First-principles data

At the PBEsol+U level, Ba1 Ni1 O6 Sr1 W1 in F4̄3m, cubic (uniaxial ε_[001] = +1.6%, ε⊥ = 0) shows a net spin moment of 0.20 μB/atom. According to SevenNet-0 (machine-learned potential), a free-standing 2D crystal of TlI (thallium iodide) (both in-plane lattice constants changed by +2%) (remark: without LO-TO splitting) has a highest-frequency Γ mode without LO–TO splitting of 82 1/cm. According to PBE+D3(BJ), ordered WS₀.₂₅Se₁.₇₅ in P3m1, trigonal (+1% (0001) biaxial strain) has a V/N of 19.8 Å³/atom. According to HSE06, VBO₃ (vanadium borate) in R3̄c, rhombohedral (cell parameters taken from AlBO₃) has a net spin moment of 0.40 μB/atom. Measurements on unstrained VBO3 (R-3c) find a saturation moment per atom of 0.362 μB (single crystal, static magnetisation). At the optB86b-vdW level, CdAl7 in P4/mmm shows a calculated VBM–CBM gap of 0.00 eV. According to PBEsol, Ga3AlN4 in Pm has a V/N of 11.1 Å³/atom. At the r2SCAN level, W4Mo3N7 in P-6m2 shows a mean density of states in a window of roughly ±0.4 eV centred on EF of 0.540 states/eV per atom. According to PBE, Li4CoF7 in F-43m has a lowest optical-branch frequency at the BZ center (negative for an imaginary mode) of 83.40 1/cm.